Simulation summary

When CsBrF2 (R-3m, #166) ((0001) plane strained biaxially by +0.75%) is calculated with DFT-r2SCAN, the lattice constant a is 5.742 Å, the lattice constant c is 10.04 Å, the density is 4.358 g/cm³, the mean distance to the nearest neighbour is 2.240 Å, the shortest distance from Br to its first shell of neighbours is 1.969 Å and the longest distance from Br to its first shell of neighbours is 1.969 Å.

When Mn6Zn2CN (Fm-3m, #225) is calculated with DFT-r2SCAN, the lattice constant a is 7.956 Å, the mean distance from C to its 6 nearest neighbours is 1.987 Å and the mean distance from N to its 6 nearest neighbours is 1.991 Å.

We ran DFT-r2SCAN on chalcopyrite CdGeP2 and found that its lattice constant a is 5.761 Å, its lattice constant c is 10.83 Å, its density is 4.564 g/cm³ and its mean distance to the nearest neighbour is 2.393 Å. As measured, it has a = 5.741, c = 10.775 Å and a density of 4.48 g/cm³ (chalcopyrite).

We ran DFT-r2SCAN on Pb4SSeTe2 (R3m) (at 3 GPa) and found that its lattice constant a is 4.379 Å, its lattice constant c is 42.76 Å, its density is 8.385 g/cm³, its mean distance to the nearest neighbour is 3.067 Å and its mean distance from the Pb site to its 6 nearest neighbours is 3.095 Å.